Calculated properties

Formula; Space group; Case; Method; Result; lab value
NaAcBi2Te; P4/nmm, No. 129; -; rev-vdW-DF2; formation enthalpy -0.9 eV per atom; -
LuIn7P8S32; I-4, No. 82; -; hybrid DFT (HSE06); theoretical bandgap energy 3.3 eV; -
NaSiBO4; P63; -; r²SCAN+rVV10; static relative permittivity 6; -
Ca3Zr2Ta2O12; R3; -; hybrid DFT (HSE06); theoretical bandgap energy 5.0 eV; -
chalcopyrite In0.5Ga0.5P; -; gap: HSE06, wavelength: 1550, thickness: 500; PBE with spin-orbit coupling, by independent particles and with the shift to HSE06's gap, at long wavelengths; "long-wavelength refractive index (IPA + SOC) 3.07; long-wavelength birefringence in the independent-particle approximation with spin-orbit coupling 0.021"; -
CaAuIn2; Cmcm, No. 63; -; DFT (r2SCAN); room-temperature resistivity 15 μΩ-cm; resistivity 25 μΩ cm (295 K)
Bi4Re2O13; P2_1, No. 4; -; DFT (r2SCAN); total magnetic moment per atom 0.0 μB per atom; -
RbSb3O4I2; P1, No. 1; -; G0W0 with spin-orbit coupling; theoretical bandgap energy 4.0 eV; -